Calculated properties

DFT (LDA) predicts that tetragonal Zn₂SeO (P4̄m2) has a mean atomic volume of 16.0 Å³ per atom.

DFT-PBEsol predicts that Cs2HfI6 (Fm-3m) has a mean atomic volume of 42.5 Å³ per atom. Experimentally, it has a volume of 43.46 Å³/atom (diffraction).

DFT-PBEsol predicts that cubic CrMo (Pm3̄m) has a mean atomic volume of 13.3 Å³ per atom.

AM05 gives CsCl-type SiOs a mean atomic volume of 12.6 Å³ per atom. Measurements on SiOs (P213) find a volume of 13.22 Å³/atom (diffraction).